Within r2SCAN, ordered CdSe$_{0.8}$Te$_{0.2}$ [No. 160] is found to have a reciprocal of the direction-averaged inverse hole effective mass of 0.280 m_e. CsKLi2Se2 [P4mm] was studied in PET-MAD-S 1.6 (machine-learned potential) (remark: without LO-TO splitting), where its highest optical phonon frequency at Γ equals 354 cm⁻¹. Within r2SCAN, Mg4SeTe3 [Pm] is found to have an atomic volume of 32 Å^3/atom. Within PET-OMat-S (machine-learned potential), Fe$_{5}$Ni [No. 123] (uniaxially strained by -1.5% along [001]) (remark: not the ground state) is found to have a lowest zone-center optical phonon frequency (negative if imaginary) of 73.64 cm⁻¹. ordered Sn$_{0.875}$Si$_{0.125}$ [No. 215] was studied in PBEsol, where its density of electronic states g(E) within roughly 0.2 eV on either side of the Fermi level equals 0.059 states/eV per atom. Within rev-vdW-DF2, ordered Pt$_{3}$Te$_{1.5}$Se$_{0.5}$ [No. 146] (remark: doubtful) is found to have a density of electronic states g(E) within roughly 0.2 eV on either side of the Fermi level of 0.343 states/eV per atom. MoRuIrO6 [P3m1] (+1% biaxial strain in the (0001) plane, other dimensions held) was studied in HSE12s, where its total magnetic moment per atom equals 0.2 μB/atom. Within HSE06, TiSiO$_{4}$ [No. 216] is found to have an E$_{f}$ of -3.1 eV atom⁻¹. NbCo$_{2}$Pt [No. 225] was studied in optB88-vdW, where its E$_{f}$ equals -0.2 eV atom⁻¹. SrCaBi$_{2}$O$_{6}$ [No. 146] (-2.25% biaxial strain parallel to (10$\bar{1}$0), zero out-of-plane strain) was studied in revPBE0, where its calculated E$_{g}$ (direct) equals 4.510 eV, its E$_{strain}$ equals 9.238 meV/atom and its mean in-plane stress σ$_{∥}$ (positive = tensile) equals -4.502 GPa. SrHfF6 [R-3m] was studied in r2SCAN, where its lowest zone-center optical phonon frequency (negative if imaginary) equals -68.64 cm⁻¹, its average electronic part of the relative permittivity equals 2.297, its polarization-averaged long-wavelength refractive index equals 1.516 and its refractive index difference n$_{e}$ − n$_{o}$ equals 0.027. Within OFR2, TiNb$_{2}$TaC$_{3}$ [No. 160] (remark: doubtful: it includes the strain energy of another functional's geometry) is found to have an E$_{f}$ of -0.7 eV atom⁻¹. Be$_{2}$ZnHgS$_{4}$ [No. 111] was studied in PET-OMat-S (machine-learned potential), where its E$_{f}$ equals -0.7 eV atom⁻¹. Sr$_{3}$Ga$_{4}$ [No. 71] was studied in WC, where its density of electronic states g(E) within roughly 0.2 eV on either side of the Fermi level equals 0.671 states/eV per atom. double perovskite Sr$_{2}$AlNbO$_{6}$ (biaxially strained by -1% in the (001) plane) was studied in PBEsol, where its atomic volume equals 12 Å^3/atom. Within PBEsol, Rb$_{2}$CsKAg$_{4}$S$_{4}$ [No. 12] is found to have a lowest zone-center optical phonon frequency (negative if imaginary) of 45.37 cm⁻¹. Within r2SCAN+rVV10, Sr$_{2}$Mg$_{2}$HfScPd$_{4}$ [No. 21] (remark: doubtful: it includes the strain energy of another functional's geometry) is found to have an E$_{f}$ of -0.5 eV atom⁻¹. Within r2SCAN, Au$_{5}$Si [No. 189] is found to have an E$_{f}$ of 0.1 eV atom⁻¹. Within SevenNet-0 (machine-learned potential), HgCd$_{3}$SeTe$_{3}$ [No. 160] is found to have a lowest zone-center optical phonon frequency (negative if imaginary) of 19.08 cm⁻¹. Within mBEEF, SrCa$_{2}$As$_{2}$ [No. 164] is found to have a calculated E$_{g}$ (direct) of 2.531 eV. Within r2SCAN, Si2S3O [C2] is found to have an atomic volume of 21 Å^3/atom. Au$_{5}$Ag [No. 65] (uniaxially strained by +1% along [010]) was studied in r2SCAN, where its lowest zone-center optical phonon frequency (negative if imaginary) equals 56.68 cm⁻¹. WAl$_{2}$Cu [No. 123] was studied in r2SCAN (remark: doubtful), where its Fermi velocity averaged over the Fermi surface equals 6.300 10⁵ m/s. Hg$_{3}$Se$_{2}$Cl$_{2}$ [No. 199] was studied in HISS+SOC, where its calculated E$_{g}$ equals 3.3 eV. Experiment gives it a band gap of 3.2 eV (diffuse reflectance).